Task: estimate the DFT (PBEsol) result for Sn3GeO8 [P2/m].
Answer: a-axis length 4.674 Å, cell length b 3.145 Å and lattice parameter c 9.387 Å

Q: What does DFT (PBEsol) give for orthorhombic Zr4CrN5 [Immm]?
A: The a-axis length is 3.169 Å, the cell length b is 4.510 Å, the lattice parameter c is 15.73 Å, the density ρ is 7.192 g/cm3, the average nearest-neighbour interatomic distance is 2.206 Å and the min. internuclear distance is 2.149 Å.

Task: estimate the r2SCAN meta-GGA result for substitutional cadmium on the indium site (Cd_In) in rhombohedral InGaN2 [R3m] (1 out of 7).
Answer: a-axis length 3.348 Å, lattice parameter c 16.72 Å, mean dopant-site bond length (CN = 4) 2.199 Å and change in average atomic volume 0.117 %

Q: What does DFT (PBEsol) give for GaAlS3 [Cm]?
A: The a-axis length is 15.30 Å, the cell length b is 3.624 Å, the lattice parameter c is 7.003 Å, the density ρ is 3.386 g/cm3, the average nearest-neighbour interatomic distance is 2.305 Å and the lattice parameter β (conventional cell) is 103.0 °.

Task: estimate the DFT (PBEsol) result for MnP-type IrSi [Pnma].
Answer: a-axis length 5.539 Å, cell length b 3.226 Å, lattice parameter c 6.281 Å, density ρ 13.04 g/cm3, average nearest-neighbour interatomic distance 2.412 Å and min. internuclear distance 2.412 Å
In experiments on it, a = 5.558, b = 3.211, c = 6.273 Å (diffraction, on the paper's own axes) and the density is 13.1 g/cm³.

Q: What does DFT (PBE) give for rhombohedral LiYNCl [R3m]?
A: The a-axis length is 3.555 Å and the lattice parameter c is 18.30 Å.

Task: estimate the DFT (PBE) result for marcasite-type ruthenium diantimonide.
Answer: a-axis length 6.024 Å, cell length b 6.748 Å and lattice parameter c 3.226 Å
Experiment gives it a = 5.951, b = 6.674, c = 3.179 Å (diffraction, on the paper's own axes).

Task: estimate the DFT (PBE) result for substitutional magnesium on the indium site (Mg_In) in rhombohedral InAlAsSb [R3m] (1 out of 7).
Answer: a-axis length 4.376 Å, mean dopant-site bond length (CN = 4) 2.680 Å and change in average atomic volume -0.938 %

Q: What does PBE+D3(BJ) give for substitutional arsenic on the selenium site (As_Se) (site 3 of 3) in trigonal InGa3Se3S [P3m1] (1 out of 12)?
A: The a-axis length is 3.810 Å, the lattice parameter c is 15.54 Å, the mean dopant-site bond length (CN = 3) is 2.421 Å and the change in average atomic volume is -1.267 %.

Task: estimate the r2SCAN meta-GGA result for substitutional niobium on the hafnium site (Nb_Hf) in trigonal HfWCN [P3m1] (1 out of 9).
Answer: a-axis length 2.981 Å, lattice parameter c 5.783 Å, mean dopant-site bond length (CN = 6) 2.305 Å and change in average atomic volume -0.422 %

Task: estimate the DFT (PBEsol) result for tetragonal LuSi2TaO8 [I-4m2].
Answer: a-axis length 6.590 Å, lattice parameter c 5.927 Å, density ρ 6.969 g/cm3, average nearest-neighbour interatomic distance 1.714 Å and mean Ta–neighbor distance (8 nearest neighbors) 2.119 Å

Task: estimate the DFT-LDA result for WC-type niobium(III) nitride.
Answer: a-axis length 2.919 Å, lattice parameter c 2.840 Å, density ρ 8.471 g/cm3, average nearest-neighbour interatomic distance 2.204 Å and min. internuclear distance 2.204 Å
When it is measured, a = 2.94, c = 2.79 Å (diffraction). When NbN (phase not stated) is measured, the density is 8.4 g/cm³ (298 K).

Q: What does DFT (PBEsol) give for orthorhombic ZnSn2O5 [Cmcm]?
A: The a-axis length is 3.952 Å, the cell length b is 10.38 Å, the lattice parameter c is 10.28 Å, the density ρ is 6.028 g/cm3, the average nearest-neighbour interatomic distance is 2.015 Å and the min. internuclear distance is 1.958 Å.

Q: What does DFT (PBE) give for tetragonal Ag2CdNI [P4/mmm]?
A: The a-axis length is 4.825 Å, the lattice parameter c is 4.386 Å, the density ρ is 7.628 g/cm3, the average nearest-neighbour interatomic distance is 2.494 Å and the mean Cd–neighbor distance (2 nearest neighbors) is 2.193 Å.

Q: What does DFT-LDA give for substitutional fluorine on the oxygen site (F_O) (site 2 of 4) in orthorhombic Mg7ZnO8 [Cmmm] (1 out of 16)?
A: The a-axis length is 5.955 Å, the cell length b is 11.89 Å, the lattice parameter c is 4.215 Å, the mean dopant-site bond length (CN = 6) is 2.195 Å and the change in average atomic volume is 2.936 %.

Task: estimate the r2SCAN meta-GGA result for orthorhombic Y4SeSTe4 [Imm2].
Answer: a-axis length 4.530 Å, cell length b 19.60 Å and lattice parameter c 7.861 Å

Task: estimate the DFT (PBE) result for orthorhombic LuCu4Al8 [Immm].
Answer: a-axis length 5.111 Å, cell length b 8.803 Å and lattice parameter c 8.803 Å

Q: What does DFT (PBE) give for rhombohedral CoAuIn2Al2 [R-3m]?
A: The a-axis length is 4.214 Å, the lattice parameter c is 23.44 Å, the density ρ is 7.457 g/cm3, the average nearest-neighbour interatomic distance is 2.554 Å and the min. internuclear distance is 2.496 Å.

Task: estimate the DFT (PBEsol) result for α-zirconium monosilicide.
Answer: a-axis length 6.945 Å, cell length b 3.772 Å and lattice parameter c 5.279 Å
In experiments on ZrSi (Pnma), a = 6.993, b = 3.784, c = 5.3 Å (powder, Debye-Scherrer XRD, on the paper's own axes).

Q: What does DFT (PBEsol) give for P substituting for S in ZnS [Imm2] (under +0.75% of biaxial strain in the (110) plane, 25% P)?
A: The a-axis length is 3.765 Å, the cell length b is 3.818 Å, the lattice parameter c is 5.399 Å, the mean dopant-site bond length (CN = 4) is 2.305 Å and the change in average atomic volume is -0.087 %.

Q: What does DFT (PBE) give for orthorhombic Hf2ZrTiO8 [Pmm2]?
A: The a-axis length is 3.971 Å, the cell length b is 6.368 Å and the lattice parameter c is 9.519 Å.

Task: estimate the r2SCAN meta-GGA result for substitutional antimony on the germanium site (Sb_Ge) in monoclinic HfTiGeSi3 [C2] (25% Sb doping).
Answer: a-axis length 4.992 Å, cell length b 8.579 Å, lattice parameter c 5.071 Å, mean dopant-site bond length (CN = 10) 2.837 Å and change in average atomic volume 1.968 %

Task: estimate the r2SCAN meta-GGA result for Ag substituting for Cr in a sheet of CrSiTe3 (1 in 6).
Answer: a-axis length 6.839 Å, vertical distance between the top and bottom atoms 3.598 Å, mean dopant-site bond length (CN = 6) 2.917 Å and relative change in area per atom 0.216 %